Simulation summary

Crystal & Space group & Method & Remark & Result & lab value \\
\hline
SrGa$_2$Te$_4$ & I422 & hybrid DFT (HSE06) & - & computed E$_g$ (direct) 1.36 eV & SrGa2Te4 (I4/mcm): band gap = 0.93 eV (powder, 295 K, diffuse reflectance) \\
Ni3Ti2O8 & C2/m & r²SCAN+U & - & computed E$_g$ (direct) 1.40 eV & - \\
MgB$_2$O$_4$ & C2/c & hybrid DFT (HSE06) & - & computed E$_g$ (direct) 7.43 eV & - \\
CaInAlP$_2$ & P6$_3$mc & hybrid DFT (HSE06) & - & computed E$_g$ (direct) 1.95 eV & - \\
RbKSe & Pnma & hybrid DFT (HSE06) & - & computed E$_g$ (direct) 3.00 eV & - \\
Pb$_3$(CO$_3$)$_2$(OH)$_2$ & C2 & r²SCAN+rVV10 & - & computed E$_g$ (direct) 4.41 eV & - \\
K3BF6 & Fm-3m & r²SCAN0 & - & computed E$_g$ (direct) 10.18 eV; crystal density 2.98 g/cc; energy above the convex hull of competing phases 325 meV/atom & - \\
Ho5O5Br3Cl2 & C2/m & hybrid DFT (HSE06) & 4f levels left out & computed E$_g$ (direct) 5.26 eV & - \\
Cs$_4$Mn$_3$Br$_{12}$ & Cmmm & r²SCAN+U & - & computed E$_g$ (direct) 0.28 eV & - \\
Li3Al3Se4S2 & Fdd2 & r²SCANh & - & computed E$_g$ (direct) 4.24 eV; crystal density 3.04 g/cc; energy above the convex hull of competing phases 4 meV/atom & - \\
Sr$_2$CmTaO$_6$ & P1 & hybrid DFT (HSE06) & - & computed E$_g$ (direct) 4.74 eV & - \\
KInI$_4$ & I-4 & DFT (r2SCAN) & - & computed E$_g$ (direct) 3.09 eV & - \\